Simulation summary

Compound & Symmetry & Case & experimental value & Theory & Remark & Result \\
\hline
tetragonal Fe₂CoB₂ & P4/mbm, #127 & - & - & r²SCAN & - & energy of the cheapest swap of two unlike atoms 0.17 eV \\
orthorhombic Sr₃In₇Sn₄ & Immm, #71 & - & - & r2SCAN+rVV10 & - & volume 28.9 Å³/atom \\
Au2HfIn & Fm-3m & - & - & r²SCAN & - & net magnetic moment 0.00 μB/atom \\
(0001)-oriented hexagonal Ba₅Sb₃ surface & P6₃/mcm, #193 & - & - & r²SCAN & - & surface energy 0.41 J/m2 \\
corundum-type Mg₄Nb₂O₉ & - & sodium interstitial & - & r2SCAN, against HSE06's band edges & - & defect's donor level, below the conduction-band bottom 0.93 eV; defect's deepest level, from the nearer band edge 0.93 eV \\
Mn2Co3Ge & P-3m1 & - & - & r²SCAN & - & bulk modulus 209 GPa \\
(111̄)-oriented monoclinic Pb₂WO₅ surface & C2/m, #12 & - & - & r²SCAN & - & surface energy 0.29 J/m2 \\
(101̄1)-oriented hexagonal GdPdPb surface & P6̄2m, #189 & - & - & r²SCAN & - & surface energy 1.02 J/m2 \\
Mg2Au3Ga & P-3m1 & - & - & r²SCAN & - & shear modulus 17 GPa; Young's modulus 48 GPa \\
(107)-oriented tetragonal Ta₂Nb₂Pd surface & I4/mmm, #139 & - & - & r²SCAN & - & work function 4.22 eV \\
monoclinic CaGeO₃ & C2/c, #15 & - & CaGeO3 (Pnma): volume 10.32 Å³/atom (diffraction) & HSE & - & volume 14.3 Å³/atom \\
rhombohedral TlCd(NO₂)₃ & R3, #146 & - & - & r2SCAN+rVV10 & - & formation energy -0.54 eV/atom \\
trigonal Mg₂CdO₃ & P3̄m1, #164 & - & - & r²SCAN & - & density 5.51 g/cm³; energy above competing phases 56 meV/atom; cohesive energy 4.52 eV/atom \\
RbTa(PO4)2 & C2/m & - & - & r²SCAN & - & net magnetic moment 0.00 μB/atom \\
Zr3GeN2 & P63/mmc & interstitial Si & - & r²SCAN & with the framework broken & binding energy of one added Si atom -1.13 eV \\
(110)-oriented monoclinic Cu₂HgSiTe₂Se₂ surface & C2, #5 & - & - & r²SCAN & - & surface energy 0.36 J/m2 \\
(110)-oriented monoclinic PdN₆O₁₄ surface & P2₁/c, #14 & - & - & r2SCAN+rVV10 & - & surface energy 0.19 J/m2 \\
triclinic In₈(AsBrF₅)(AsF₆)₇ & P1, #1 & - & - & r²SCAN & - & net magnetic moment 0.00 μB/atom \\
(0001)-oriented hexagonal ScCd₃ surface & P6₃/mmc, #194 & - & - & r2SCAN+rVV10 & - & work function 4.03 eV \\
Dy2MnIr3 & P63/mmc & (10-12) surface & - & r²SCAN & - & surface energy 1.87 J/m2 \\
rhombohedral Mg₈FeIr₇F₄₈ & R3̄, #148 & - & - & r²SCAN & the magnetic order is undecided & net magnetic moment 0.05 μB/atom \\
rhombohedral Hf₁₆Mo₁₆C₃₁ & R3m, #160 & no spin & - & r²SCAN & - & volume 11.6 Å³/atom \\
Cu3AsSe3S & Cm & - & - & RPBE & −0.22 eV and −0.49 eV on other faces & adsorption energy of H by RPBE -0.27 eV \\
GdSbBr6 & C2 & - & - & harmonic phonons (r2SCAN+rVV10, with PBEsol's Born charges) & - & lowest optical phonon at Γ (negative if imaginary) by r2SCAN 34 cm⁻¹; highest phonon at Γ without the LO shift by r2SCAN 189 cm⁻¹; lowest phonon among the waves that double the cell (negative if imaginary) by r2SCAN 14 cm⁻¹; most imaginary phonon (negative, or 0 if there is none) by r2SCAN 0 cm⁻¹; top of the phonon spectrum by r2SCAN 211 cm⁻¹; mean phonon frequency by r2SCAN 99 cm⁻¹ \\